Simulation summary

compound & symmetry & case & theory & remark & result & lab value \\
\hline
Ti2TaVGe2Si6 & C2 & -3% uniaxial strain along [010], other dimensions held & DFT (PBEsol) & - & DOS within ~0.4 eV of E_F 0.315 states/eV per atom; strain energy E_s 14.08 meV/atom; uniaxial stress (tension positive) -11.10 GPa & - \\
BaCo2Si2O8 & P1 & - & r2SCAN meta-GGA & - & magnetic moment per atom 0.61 μB per atom & - \\
Cs2Sn2Br3I3 & Cmmm & -1% uniaxial strain along [100] & r2SCAN meta-GGA & - & strain energy E_s 0.594 meV/atom; uniaxial stress (tension positive) -0.441 GPa & - \\
SnGe9 & R3m & - & DFT (PBE) & doubtful & DOS within ~0.2 eV of E_F 0.054 states/eV per atom & - \\
In2GaSb2As & Imm2 & - & MACE-MPA-0 (machine-learned potential) & - & G_VRH 19.72 GPa; modulus of elasticity (Hill average) 51.43 GPa; ν_VRH 0.304; H_V (empirical estimate) 2.977 GPa; v_L (polycrystal) 3.609 km s⁻¹; isotropic aggregate V_S 1.915 km s⁻¹ & - \\
InBAsSb & R3m & - & r2SCAN meta-GGA & doubtful & DOS within ~0.2 eV of E_F 0.298 states/eV per atom & - \\
Ta3NbO10 & Amm2 & - & DFT (PBEsol) & - & longest Nb–X distance (X = first-shell neighbor) 1.987 Å & - \\
C & Fd-3m & -1.5% biaxial strain in the (111) plane & PET-OMat-S+D3(BJ) (machine-learned potential) & - & V/N 5.5 Å³ per atom & unstrained C (Fd-3m): volume 5.67 Å³/atom (diffraction) \\
In3GaSe3S & P3m1 & ε_biax = -0.5% in the (0001) plane & PBE+D3(BJ) & - & V/N 27.0 Å³ per atom & - \\
PbCdSSe & P3m1 & -0.5% [11-20] uniaxial strain & r2SCAN meta-GGA & doubtful & electron band mass 0.28 m₀ & - \\
beta-silicon nitride & - & +2.4% [1-100] uniaxial strain & DFT (PBEsol) & - & V/N 10.6 Å³ per atom & unstrained Si3N4 (P63/m): volume 10.40 Å³/atom (295 K, diffraction) \\
BaMg2Bi2 & P-3m1 & - & revPBE & - & computed band gap 0.52 eV & - \\
wurtzite aluminum antimonide & - & ε_biax = -1.2% in the (0001) plane & DFT (PBE) & - & strain energy E_s 3.228 meV/atom; mean in-plane normal stress in the tension-positive convention -1.423 GPa & - \\
pyrite-type TiO2 & Pa-3 & - & RPBE & - & computed lowest direct bandgap 1.732 eV & TiO2 (anatase, I41/amd): smallest direct gap 3.5 eV \\
Pd2GeSi & P21 & - & DFT-LDA & doubtful: it includes the strain energy of another functional's geometry & formation energy per atom -0.40 eV/atom & - \\
NaSn2 & Fd-3m & - & DFT (PBEsol) & - & V/N 29.1 Å³ per atom & NaSn2 (C2/m): volume 28.91 Å³/atom (150 K, diffraction) \\
GeSb2Se2Te2 & R-3m & at 3 GPa & DFT (PBEsol) & - & unit cell dimension a 4.030 Å; cell length c 37.11 Å; calculated density 6.961 g cm⁻³; mean nearest-neighbor separation 2.845 Å; min. Te–1NN distance 2.843 Å; longest Te–X distance (X = first-shell neighbor) 3.040 Å & - \\
Co4GaGe3 & R3 & ε_biax = +1% in the (11-20) plane & DFT (PBEsol) & - & magnetic moment per atom 0.13 μB per atom & - \\
VMoS2Se2 & P-6m2 & ε_biax = +1.6% in the (0001) plane & PBE+D3(BJ) & - & lattice strain Δd/d_0 of the (0001) planes -0.612 % & - \\
rorisite (CaFCl) & - & at 5 GPa & DFT (PBE) & - & V/N 16.5 Å³ per atom & CaFCl (P4/nmm) at ambient pressure: volume 17.23 Å³/atom (diffraction) \\
CoNi4Cu5 & P-6m2 & - & PET-OMat-S (machine-learned potential) & - & formation energy per atom 0.05 eV/atom & - \\
LiAlS2 & P3m1 & -1.5% biaxial strain in the (0001) plane & DFT (PBEsol) & - & lattice strain Δd/d_0 of the (0001) planes 1.163 % & - \\
Co2Cu3 & R-3m & +1% (0001) biaxial strain, out-of-plane dimension fixed & DFT (PBE) & - & mean nearest-neighbor separation 2.536 Å; min. Cu–1NN distance 2.536 Å; longest Cu–X distance (X = first-shell neighbor) 2.592 Å & - \\
cubic perovskite YRh3B & - & ε_biax = +1.5% in the (110) plane & r2SCAN meta-GGA & - & DOS within ~0.2 eV of E_F 0.689 states/eV per atom; strain energy E_s 6.575 meV/atom; mean in-plane normal stress in the tension-positive convention 4.741 GPa & - \\
Ga2Al3Sb5 & I-4m2 & at 6 GPa & TPSS & - & orientationally averaged effective hole mass (harmonic average) 0.182 m₀ & - \\
WNi & P4/mmm & ε_biax = +0.8% in the (001) plane & rSCAN & - & DOS within ~0.2 eV of E_F 0.826 states/eV per atom; Fermi velocity averaged over the Fermi surface 4.393 10⁵ m/s; strain energy E_s 1.892 meV/atom; mean in-plane normal stress in the tension-positive convention 3.136 GPa & - \\
Cs2ReCl6 (cesium hexachlororhenate) & Fm-3m & - & RPBE & - & ν_VRH 0.289; v_L (polycrystal) 2.080 km s⁻¹; isotropic aggregate V_S 1.133 km s⁻¹; Debye temperature Θ_D from the average sound velocity 114.0 K & - \\
w-boron nitride & - & +2.25% shear, axes [1-100] and [11-20] & non-SCC DFTB (tight binding) & - & strain energy E_s 3.118 meV/atom; shear stress component 6.966 GPa & - \\
Sc3BN4 & Pm & - & LAK & - & electron band mass 0.93 m₀ & - \\
beta-tin nitride & P63/m & - & r2SCAN meta-GGA & without LO-TO splitting & highest-frequency Γ mode without LO–TO splitting 777 cm-1 & - \\
Fe2IrPd & P4/mmm & ε_biax = -0.8% in the (001) plane & RPBE & - & magnetic moment per atom 0.00 μB per atom & - \\
Na4SnO3 & Cc & -2.4% biaxial strain in the (100) plane & GLLB-SC & - & orientationally averaged effective hole mass (harmonic average) 2.204 m₀ & - \\